Ga3AlGeTe4 in #1 / r2SCANh (remark: without LO-TO splitting) / highest optical phonon frequency at Γ: 353 cm⁻¹
HfO2 (hafnium dioxide) in #12 / PBE0 (remark: without LO-TO splitting) / highest optical phonon frequency at Γ: 847 cm⁻¹ [measured: HfO2 (P21/c): highest zone-centre phonon 773 cm⁻¹ (Raman scattering)]
Ba13La2Ti16O48 in #160 / r2SCAN (remark: without LO-TO splitting) / highest optical phonon frequency at Γ: 802 cm⁻¹
wurtzite lithium bromide / r2SCAN (remark: without LO-TO splitting) / highest optical phonon frequency at Γ: 340 cm⁻¹ [measured: LiBr (Fm-3m): highest zone-centre phonon 171 cm⁻¹ (film, 295 K, far-infrared transmission minimum)]
SiO2 in R32 / r2SCAN (remark: without LO-TO splitting) / highest optical phonon frequency at Γ: 1164 cm⁻¹ [measured: SiO2 (rutile (stishovite), P42/mnm): highest zone-centre phonon 967 cm⁻¹ (Raman scattering)]
Cd3SeS2 in #43 / r2SCAN+rVV10 (remark: without LO-TO splitting) / highest optical phonon frequency at Γ: 294 cm⁻¹
Sr18NiTi6Si2O36 in #69 / r2SCAN (remark: without LO-TO splitting) / highest optical phonon frequency at Γ: 846 cm⁻¹
SrMg2O3 in Immm / r2SCAN0 (remark: without LO-TO splitting) / highest optical phonon frequency at Γ: 581 cm⁻¹
Cs2LiTaO4 in #36 / r2SCANh (remark: without LO-TO splitting) / highest optical phonon frequency at Γ: 884 cm⁻¹
NaLiSn2Br3Cl3 in R3 / r2SCAN+rVV10 (remark: without LO-TO splitting) / highest optical phonon frequency at Γ: 272 cm⁻¹
CaMn(CO3)2 in #147 / r2SCAN+U (remark: without LO-TO splitting) / highest optical phonon frequency at Γ: 1404 cm⁻¹
TiO2-OI in Pbca / HSE06 (remark: without LO-TO splitting) / highest optical phonon frequency at Γ: 851 cm⁻¹ [measured: TiO2 (rutile, P42/mnm): highest zone-centre phonon 826 cm⁻¹ (B2g, highest Raman-active mode)]